Simulation summary

Measurements on unstrained NiZr2 (I4/mcm) find a volume of 18.32 Å³/atom (diffraction). CHGNet 0.3.0 (machine-learned potential) gives C16 NiZr$_2$ ((100) biaxial strain, ε = +3%) a volume of 18.8 Å³ per atom.